Calculated properties

Within r2SCAN+rVV10, Hg2 Se3 Te1 Zn2 (C2, No. 5) is found to have a ρ_calc of 6.93 g cm⁻³, an energy relative to competing phases of 47 meV/atom and an energy of cohesion of 2.39 eV per atom.
Na4BaSrO4 (P-3m1) was studied in G0W0@r2SCAN, where its computed G0W0 band gap equals 5.03 eV.
Within r²SCAN, Bi1 Pb2 Rb1 Se4 (R-3m, No. 166) is found to have an enthalpy of formation of -0.79 eV per atom.
Al6 Ga1 Sb7 (R3, No. 146) was studied in r2SCAN+rVV10, where its ρ_calc equals 4.42 g cm⁻³, its energy relative to competing phases equals 1 meV/atom and its energy of cohesion equals 3.45 eV per atom.
Hf1 P1 Zr2(001) surface (P42/n, No. 86) was studied in r²SCAN, where its work function equals 3.82 eV.
Cd1 Pb2 S3 (P-3m1, No. 164) was studied in r2SCAN+rVV10, where its computed minimum direct energy gap equals 1.07 eV.
Within r2SCAN+rVV10, In1 Se1 (P-3m1, No. 164) is found to have a ρ_calc of 5.47 g cm⁻³, an energy relative to competing phases of -37 meV/atom and an energy of cohesion of 3.32 eV per atom. In the lab, In1 Se1 (phase not stated) shows a density of 5.55 g/cm³.
Within r²SCAN, Ce1 Ga1 O3 (Pnma, No. 62) is found to have an enthalpy of formation of -2.92 eV per atom.
Al1 Be3 N3 (R3m, No. 160) was studied in r²SCAN, where its enthalpy of formation equals -1.24 eV per atom.
Tl3PS4 (Pnma) was studied in r2SCAN+rVV10, where its volume equals 26.5 Å^3/atom. In experiments on it, the volume is 26.53 Å³/atom (diffraction).
Within r²SCAN, SmBN2 (R-3c) is found to have an enthalpy of formation of -1.59 eV per atom.
Ge2 N2 Ti3 (P63/mmc, No. 194) was studied in r²SCAN, where its K_0 equals 180 GPa.
Within r2SCAN+rVV10, C1 Mg3 Te1(310) surface (Pm-3m, No. 221) is found to have a surface formation energy of 1.08 J/m^2.
Ni2 Pt3 Sr1 (P6/mmm, No. 191) was studied in r²SCAN, where its enthalpy of formation equals -0.51 eV per atom.
LiRh3O6 (C2/m) was studied in r²SCAN (remark: the magnetic order is undecided), where its largest local moment equals 0.19 μB, its spontaneous magnetization equals 0.09 T, its abs(P(E_F)) equals 38 % and its energy of the lowest non-ferromagnetic order relative to the ferromagnetic state equals 1 meV per magnetic atom.
Ti4W8Au3 (I4mm) was studied in r²SCAN, where its K_0 equals 227 GPa.
Within r²SCAN, In1 Li3 O8 V2 (P4332, No. 212) is found to have a net magnetization of 0.00 μ_B/atom.
Within HSE06, Ca3 Se16 Sn7 Sr6 (Pm-3n, No. 223) is found to have a computed minimum direct energy gap of 0.60 eV.
Within r2SCANh, Ga1 Mg11 S8 Se4 (P1, No. 1) is found to have an enthalpy of formation of -1.50 eV per atom.
Ca1 Fe1 Sb2 (P4/nmm, No. 129) was studied in r²SCAN, where its largest local moment equals 2.99 μB, its spontaneous magnetization equals 0.00 T, its abs(P(E_F)) equals 0.00 % and its energy of the lowest non-ferromagnetic order relative to the ferromagnetic state equals -250.3 meV per magnetic atom.
Sr4Sb6O19 (I41/amd) was studied in r²SCAN, where its net magnetization equals 0.00 μ_B/atom.
Within r2SCAN+rVV10, Mg1 Po4 Y2 (Pnma, No. 62) is found to have a modulus of elasticity in shear of 16 GPa and a Young's modulus of 42 GPa.
Ga1 In1 Ni2 (P63/mmc, No. 194) was studied in r²SCAN, where its modulus of elasticity in shear equals 70 GPa and its Young's modulus equals 179 GPa.
B4 C17 Ti14 W4 (P-3m1, No. 164) was studied in r²SCAN, where its ρ_calc equals 7.11 g cm⁻³, its energy relative to competing phases equals 81 meV/atom, its energy of cohesion equals 7.21 eV per atom and its density of states at the Fermi level equals 0.33 per eV per atom.
Ga1 Li1 O2 (Pbam, No. 55) was studied in r2SCAN+rVV10, where its enthalpy of formation equals -2.24 eV per atom.
Within r²SCAN, a neutral Ti vacancy defect in Mg1 O6 Ti3 (R3, No. 146) (titanium-rich environment) is found to have an energy of formation of 2.25 eV.
Ca6 Hf1 O8(010) surface (Fmmm, No. 69) was studied in r²SCAN, where its surface formation energy equals 0.90 J/m^2.
RbAl9Ti2O18 (P-3m1) was studied in r²SCAN, where its computed E_gap equals 4.60 eV.
Within r²SCAN, a neutral Ni vacancy defect in Co1 Ni2 Pt6 Ti3 (P4/mmm, No. 123) is found to have a change in total cell magnetization due to one vacancy of 0.01 μB.
Within r²SCAN, Al6 B2 Re3 Sc1 (P6/mmm, No. 191) is found to have a net magnetization of 0.00 μ_B/atom.
Li2 Si15 Sn1 Y14 (Pmm2, No. 25) (spin polarization neglected) was studied in r²SCAN, where its volume equals 21.7 Å^3/atom.
In5 Li1 Rh4 (P4/m, No. 83) was studied in r2SCAN+rVV10, where its K_0 equals 128 GPa.